DFT results

PBEsol+DMFT run on orthorhombic Co5Mg2O7 (Imm2, #44) finished: maximum PM-phase persistent d-shell moment = 2.827 μ_B, highest instantaneous on-site magnetic moment of the d electrons = 2.857 μ_B
r2SCAN meta-GGA run on orthorhombic SnHfS2Te2 (Imma, #74) finished: ΔEf = -0.75 eV/atom
DFT-LDA run on tetragonal PbNi5As (P4/mmm, #123) finished: density of states N(E) averaged over approximately EF ± 0.2 eV = 0.668 states/eV per atom
DFT (PBEsol) run on TiMo2Co (Imm2), spins parallel finished: mean atomic volume = 14.1 Å³ per atom
r2SCAN meta-GGA run on orthorhombic Pt3Ti3GeSi2 (Imm2, #44) finished: reciprocal of the direction-averaged inverse hole effective mass = 0.673 m_e, median photon energy hν for optical transitions = 3.343 eV
DFT-LDA run on triclinic AuAgBaSiTe3Se (P1, #1) finished: theoretical lowest direct bandgap = 0.281 eV
SOGGA11-X run on SrS (Pm-3m), at 3 GPa finished: theoretical lowest direct bandgap = 4.591 eV; vs experimental value: SrS (NaCl structure, Fm-3m) at ambient pressure: smallest direct gap 4.83 eV (2 K, at X)
DFT-LDA run on hexagonal FeNi3 (P63/mmc, #194) finished: density of states N(E) averaged over approximately EF ± 0.2 eV = 0.834 states/eV per atom, spin polarization near the Fermi level = -59.11 %, maximum atom-resolved spin moment = 2.606 μ_B, structural energy difference relative to the Pm-3m form = 1.21 meV per atom; vs experimental value: FeNi3 (Cu3Au type, Pm-3m): ordered moment 2.99 μB (for Fe, ordered state)
HSE06 hybrid DFT run on trigonal MgP2O6 (P-31m, #162), on the lattice of MgAs2O6 finished: B0 = 95 GPa
r2SCAN meta-GGA run on hexagonal SnCoNb (P-62m, #189) finished: density of states N(E) averaged over approximately EF ± 0.2 eV = 0.749 states/eV per atom
rev-vdW-DF2 run on rhombohedral HfSHCl (R3m, #160) finished: ΔEf = -1.50 eV/atom
DFT (PBEsol) run on HfCoGa2 (Cmcm), +1% biaxial strain in the (100) plane finished: mean atomic volume = 14.9 Å³ per atom; vs experimental value: unstrained HfCoGa2 (I4mm): volume 15.17 Å³/atom (diffraction)
DFT (PBEsol) run on orthorhombic CuLi7 (Cmmm, #65), +3% shear strain between [010] and [100] finished: average nearest-neighbor distance ⟨dNN⟩ = 2.705 Å, minimum distance from Li to its nearest neighbors = 2.600 Å, longest Li–neighbour distance in the first coordination sphere = 3.360 Å
DFT (PBEsol) run on cubic CuLaO3 (Pm-3m, #221), at 8 GPa finished: mean atomic volume = 10.7 Å³ per atom; vs experimental value: CuLaO3 (P4/mmm) at ambient pressure: volume 11.59 Å³/atom (diffraction)
DFT (PBEsol) run on rhombohedral Sn6AuCu3 (R-3m, #166), -3% uniaxial strain along [0001], other dimensions held finished: density of states N(E) averaged over approximately EF ± 0.2 eV = 0.389 states/eV per atom, E(ε) − E(0) = 7.804 meV per atom, uniaxial stress (+ tensile, − compressive) = -4.118 GPa
HSE06 hybrid DFT run on rhombohedral HgCd5SSe5 (R3, #146) finished: theoretical lowest direct bandgap = 1.308 eV
SCAN+rVV10 run on CTe2 (Pbcn) finished: theoretical bandgap energy = 0.81 eV
PET-OMAD-S (machine-learned potential) run on trigonal Ru2Mo3V4 (P-3m1, #164), at 2 GPa finished: mean atomic volume = 13.6 Å³ per atom
DFT (PBEsol) run on gupeiite (Fe3Si), spins ferromagnetic finished: density of states N(E) averaged over approximately EF ± 0.4 eV = 0.921 states/eV per atom, spin polarization near the Fermi level = 15.95 %, maximum atom-resolved spin moment = 2.468 μ_B; vs experimental value: Fe3Si (Fm-3m): ordered moment 2.2 μB (for Fe)
HSE06 hybrid DFT run on TlCrF6 (R-3), +1.5% biaxial strain in the (0001) plane finished: maximum atom-resolved spin moment = 2.563 μ_B
MACE-MPA-0 (machine-learned potential) run on trigonal CrLiTl2H6 (P-3m1, #164) finished: elastic stiffness coefficient c44 = 0.60 GPa, VRH Poisson's ratio = 0.205
DFT-LDA run on trigonal La2CCl2 (P-3m1, #164) finished: me* = 0.52 m_e
PET-OMat-S (machine-learned potential) run on Ti2MnPt2CoAl2 (C222), C222 order finished: B0 = 177 GPa
DD-RSH-CAM run on Ca2HfTiO6 (I4/m) finished: theoretical bandgap energy = 5.71 eV
DFT (PBEsol) run on triclinic NbMnCdZnO6 (P1, #1), no spin finished: mean atomic volume = 10.5 Å³ per atom
HSE06 hybrid DFT run on monoclinic NbAlO4 finished: length of lattice vector a = 12.11 Å, b-axis length = 3.761 Å, unit-cell parameter c = 6.456 Å, density ρ = 4.361 g/cm³, average nearest-neighbor distance ⟨dNN⟩ = 1.854 Å, lattice parameter β (conventional cell) = 107.7 deg; vs experimental value: a = 12.156, b = 3.735, c = 6.489 Å (X-ray powder diffraction, on the paper's own axes)
r2SCAN meta-GGA run on Ir, +3% biaxial strain in the (110) plane, other dimensions held finished: theoretical bandgap energy = 0.00 eV; vs experimental value: unstrained Ir (Fm-3m): band gap 0 eV (a metal, no gap)
DFT (PBEsol) run on orthorhombic GaAl2ScN4 (Cmmm, #65) finished: me* = 0.52 m_e
PBEsol+SOC run on MnAl (Pm-3m), +1.6% biaxial strain in the (001) plane finished: density of states N(E) averaged over approximately EF ± 0.2 eV = 0.974 states/eV per atom, maximum atom-resolved spin moment = 1.841 μ_B, maximum absolute m_orb over all atomic sites = 0.034 μ_B; vs experimental value: unstrained MnAl (τ, P4/mmm): ordered moment 1.94 μB (for Mn)
optPBE-vdW run on tetragonal Au4Ti (I4/m, #87), +2% biaxial strain in the (001) plane, other dimensions held (remark: doubtful: the average over energy may be far from the value at the Fermi level itself, and can even change the other way) finished: density of states N(E) averaged over approximately EF ± 0.2 eV = 0.785 states/eV per atom
DFT-LDA run on orthorhombic In3AgAu2Y2Ca (Imm2, #44) (remark: doubtful: it includes the strain energy of another functional's geometry) finished: energy relative to the ordered Amm2 structure = -3.186 meV per atom
rev-vdW-DF2 run on trigonal TiHf4Se8Te2 (P3m1, #156) finished: mean atomic volume = 25.1 Å³ per atom